Calculated properties

DFT-PBEsol gives GaScAl₂O₆ (R3, No. 146) (-2.25% biaxial strain parallel to (0001)) a unit-cell parameter a of 4.873 Å, a cell length c of 13.58 Å, a crystallographic density Dx of 4.720 g/cm³, a mean NN distance of 1.891 Å, a shortest Al–neighbor distance in the first coordination shell of 1.862 Å and a longest Al–neighbour distance in the first coordination sphere of 1.996 Å.

DFT-r2SCAN predicts that MoIrSiGe (Pmm2, No. 25) (external pressure of 6 GPa) has a unit-cell parameter a of 3.007 Å, a unit-cell parameter b of 4.254 Å, a cell length c of 12.83 Å, a crystallographic density Dx of 11.81 g/cm³, a mean NN distance of 2.582 Å and a shortest Si–neighbor distance in the first coordination shell of 2.561 Å.

DFT-r2SCAN predicts that ordered Sn₀.₅Ge₀.₅ (R-3m, No. 166) has a unit-cell parameter a of 4.333 Å, a cell length c of 21.51 Å, a crystallographic density Dx of 5.452 g/cm³, a mean NN distance of 2.627 Å, a shortest Sn–neighbor distance in the first coordination shell of 2.650 Å and a longest Sn–neighbour distance in the first coordination sphere of 2.753 Å.

DFT (LDA) gives La₃ScGe₃ (P-6m2, No. 187) a unit-cell parameter a of 4.590 Å, a cell length c of 10.30 Å, a crystallographic density Dx of 6.002 g/cm³, a mean NN distance of 2.916 Å, a shortest La–neighbor distance in the first coordination shell of 2.993 Å and a longest La–neighbour distance in the first coordination sphere of 3.365 Å.

DFT-PBEsol predicts that Hf₃N₂O₃ (Cmcm, No. 63) (under uniaxial strain of -1.5% in the [100] direction) has a unit-cell parameter a of 3.962 Å, a unit-cell parameter b of 10.54 Å, a cell length c of 10.54 Å, a crystallographic density Dx of 9.228 g/cm³, a mean NN distance of 2.075 Å and a shortest O–neighbor distance in the first coordination shell of 2.063 Å.

DFT-r2SCAN gives InAlP2 (R3m) (-1.2% uniaxial strain along [11-20]) a unit-cell parameter a of 4.021 Å, a cell length c of 39.60 Å, a crystallographic density Dx of 3.690 g/cm³, a mean NN distance of 2.423 Å, a shortest Al–neighbor distance in the first coordination shell of 2.355 Å and a longest Al–neighbour distance in the first coordination sphere of 2.434 Å.

PBE+U gives Mg₂Mn₂OF₆ (Fd-3m, No. 227) a unit-cell parameter a of 10.11 Å.

DFT-PBE gives SnGeSi4N8 (Pm) (-2.4% uniaxial strain along [100]) a unit-cell parameter a of 7.696 Å, a unit-cell parameter b of 3.043 Å, a cell length c of 7.972 Å, a crystallographic density Dx of 4.203 g/cm³, a mean NN distance of 1.767 Å and a shortest Sn–neighbor distance in the first coordination shell of 1.960 Å.

rev-vdW-DF2 predicts that GeSb₂SeTe₃ (R3m, No. 160) has a unit-cell parameter a of 4.231 Å, a cell length c of 39.11 Å, a crystallographic density Dx of 6.390 g/cm³, a mean NN distance of 2.950 Å, a shortest Se–neighbor distance in the first coordination shell of 2.861 Å and a longest Se–neighbour distance in the first coordination sphere of 2.861 Å.

DFT-PBEsol predicts that cubic double perovskite Ba₂YNbO₆ has a unit-cell parameter a of 8.423 Å, a crystallographic density Dx of 6.140 g/cm³ and a mean NN distance of 2.211 Å. Measurements on Ba2YNbO6 (Fm-3m) find a = 8.432 Å (diffraction) and a density of 6.11 g/cm³.

DFT-PBEsol gives RePdAgIn (F-43m, No. 216) (external pressure of 4 GPa) a unit-cell parameter a of 6.372 Å, a crystallographic density Dx of 13.23 g/cm³, a mean NN distance of 2.759 Å and an average distance from the Re site to its 8 nearest neighbors of 2.759 Å.

DFT-PBEsol predicts that LiZn4PBi2 (P4/mmm) has a unit-cell parameter a of 4.274 Å, a cell length c of 11.60 Å, a crystallographic density Dx of 5.622 g/cm³, a mean NN distance of 2.613 Å, a shortest Zn–neighbor distance in the first coordination shell of 2.552 Å and a longest Zn–neighbour distance in the first coordination sphere of 3.022 Å.

DFT-PBE gives HfZr₂Ni₃Al₃ (Amm2, No. 38) (+4.5% biaxial strain parallel to (001)) a unit-cell parameter a of 3.665 Å, a unit-cell parameter b of 12.41 Å, a cell length c of 6.621 Å, a crystallographic density Dx of 6.812 g/cm³, a mean NN distance of 2.573 Å and a shortest Hf–neighbor distance in the first coordination shell of 2.708 Å.

DFT-PBEsol predicts that HfNb₂TiC₄ (C2/m, No. 12) (+2.4% biaxial strain parallel to (001)) has a unit-cell parameter a of 10.70 Å, a unit-cell parameter b of 3.223 Å, a cell length c of 5.387 Å, a crystallographic density Dx of 8.351 g/cm³, a mean NN distance of 2.198 Å and a shortest Hf–neighbor distance in the first coordination shell of 2.250 Å.

PBE+D3(BJ) gives TiMoSSe3 (P3m1) (-2% biaxial strain in the (0001) plane) a unit-cell parameter a of 3.252 Å, a cell length c of 24.99 Å, a crystallographic density Dx of 5.987 g/cm³, a mean NN distance of 2.482 Å, a shortest Se–neighbor distance in the first coordination shell of 2.516 Å and a longest Se–neighbour distance in the first coordination sphere of 2.544 Å.

DFT-PBE predicts that Li₂ScTaS₄ (P2/m, No. 10) (under uniaxial strain of -1.5% in the [010] direction) has a unit-cell parameter a of 6.154 Å, a unit-cell parameter b of 3.443 Å, a cell length c of 6.327 Å, a crystallographic density Dx of 4.559 g/cm³, a mean NN distance of 2.539 Å and a shortest Li–neighbor distance in the first coordination shell of 2.569 Å.

DFT-PBE gives MgPb₂Sn₃S₆ (P4/mmm, No. 123) a unit-cell parameter a of 4.139 Å, a cell length c of 17.42 Å, a crystallographic density Dx of 5.491 g/cm³ and a mean NN distance of 2.764 Å.

rVV10 gives Ge₂ScGaTe₅ (P3m1, No. 156) (external pressure of 3 GPa) a unit-cell parameter a of 4.095 Å, a cell length c of 17.01 Å, a crystallographic density Dx of 6.037 g/cm³, a mean NN distance of 2.838 Å and an average distance from the Sc site to its 6 nearest neighbors of 2.914 Å.

DFT-PBEsol gives IrNi₃Ge₂Si₂ (Pm, No. 6) (+4.5% biaxial strain parallel to (100)) a unit-cell parameter a of 5.057 Å, a unit-cell parameter b of 3.565 Å, a cell length c of 6.108 Å, a crystallographic density Dx of 8.591 g/cm³, a mean NN distance of 2.359 Å and a shortest Ge–neighbor distance in the first coordination shell of 2.380 Å.

DFT-PBEsol predicts that TiTaAl₂ (Amm2, No. 38) (-1% biaxial strain parallel to (010)) has a unit-cell parameter a of 2.773 Å, a unit-cell parameter b of 5.630 Å, a cell length c of 24.36 Å, a crystallographic density Dx of 7.410 g/cm³, a mean NN distance of 2.773 Å and a shortest Al–neighbor distance in the first coordination shell of 2.773 Å.

DFT-PBEsol predicts that IrAl₂ (P4/mmm, No. 123) has a unit-cell parameter a of 4.252 Å, a cell length c of 2.794 Å, a crystallographic density Dx of 8.091 g/cm³ and a mean NN distance of 2.544 Å.

PBE+D3(BJ) predicts that ordered Hf₀.₇₅Zr₀.₂₅Se₂ (P2/m, No. 10) has a unit-cell parameter a of 6.068 Å, a unit-cell parameter b of 7.448 Å, a cell length c of 6.442 Å, a crystallographic density Dx of 7.178 g/cm³, a mean NN distance of 2.670 Å and a ∠(a, c) of the conventional cell of 90.03 deg.

PBE+D3(BJ) predicts that SbVCl₄I₄ (Pmmm, No. 47) has a unit-cell parameter a of 3.960 Å, a unit-cell parameter b of 8.112 Å, a cell length c of 9.410 Å, a crystallographic density Dx of 4.517 g/cm³, a mean NN distance of 2.559 Å and a shortest I–neighbor distance in the first coordination shell of 2.747 Å.

DFT-PBEsol predicts that VNiSi (F-43m, No. 216) has a unit-cell parameter a of 5.420 Å, a crystallographic density Dx of 5.745 g/cm³, a mean NN distance of 2.347 Å, a shortest V–neighbor distance in the first coordination shell of 2.347 Å and a longest V–neighbour distance in the first coordination sphere of 2.347 Å.

DFT-r2SCAN predicts that ordered Cd₀.₅Zn₀.₅Se (Cm, No. 8) has a unit-cell parameter a of 15.39 Å, a unit-cell parameter b of 4.152 Å, a cell length c of 7.250 Å, a crystallographic density Dx of 5.423 g/cm³, a mean NN distance of 2.507 Å and a ∠(a, c) of the conventional cell of 117.4 deg.

DFT-PBEsol gives Sr2NbTiO6 (P4/mmm) (at 12 GPa) a unit-cell parameter a of 5.478 Å, a cell length c of 3.891 Å, a crystallographic density Dx of 5.859 g/cm³ and a mean NN distance of 2.091 Å.

DFT-PBEsol predicts that wurtzite ZnO (P6₃mc, No. 186) (under uniaxial strain of +1.5% in the [11-20] direction) has a unit-cell parameter a of 3.225 Å, a cell length c of 5.193 Å, a crystallographic density Dx of 5.716 g/cm³, a mean NN distance of 1.972 Å, a shortest O–neighbor distance in the first coordination shell of 1.972 Å and a longest O–neighbour distance in the first coordination sphere of 1.979 Å. In the lab, unstrained ZnO (wurtzite, P63mc) shows a = 3.249, c = 5.205 Å (synthetic). In the lab, unstrained ZnO (zincite, P63mc) shows a density of 5.61 g/cm³.

DFT-PBEsol predicts that Al₂Cu (P4/mmm, No. 123) has a unit-cell parameter a of 4.086 Å, a cell length c of 2.849 Å, a crystallographic density Dx of 4.101 g/cm³ and a mean NN distance of 2.491 Å. As measured, Al2Cu (θ, I4/mcm) has a density of 4.36 g/cm³.

DFT-PBEsol gives Ta₃VSe₁₀ (Pm, No. 6) (external pressure of 5 GPa) a unit-cell parameter a of 4.965 Å, a unit-cell parameter b of 4.822 Å, a cell length c of 14.29 Å, a crystallographic density Dx of 6.847 g/cm³, a mean NN distance of 2.406 Å and a mean radius of the first coordination shell around the selenium site of 2.486 Å.

PBE+D3(BJ) predicts that ordered InTe₀.₅Se₀.₅ (Cm, No. 8) (under uniaxial strain of -0.8% in the [100] direction) has a unit-cell parameter a of 21.50 Å, a unit-cell parameter b of 4.194 Å, a cell length c of 8.891 Å, a crystallographic density Dx of 5.612 g/cm³, a mean NN distance of 2.725 Å and a shortest In–neighbor distance in the first coordination shell of 2.664 Å.

DFT-PBEsol gives PbAl₂HfO₆ (P4/mmm, No. 123) (external pressure of 2 GPa) a unit-cell parameter a of 3.675 Å, a cell length c of 7.416 Å, a crystallographic density Dx of 8.881 g/cm³, a mean NN distance of 1.977 Å, a shortest Hf–neighbor distance in the first coordination shell of 2.424 Å and a longest Hf–neighbour distance in the first coordination sphere of 2.599 Å.

DFT-PBE gives Co₂Pd (P-3m1, No. 164) (under uniaxial strain of +1.5% in the [0001] direction) a unit-cell parameter a of 2.620 Å, a cell length c of 6.396 Å, a crystallographic density Dx of 9.795 g/cm³, a mean NN distance of 2.502 Å, a shortest Pd–neighbor distance in the first coordination shell of 2.620 Å and a longest Pd–neighbour distance in the first coordination sphere of 2.702 Å.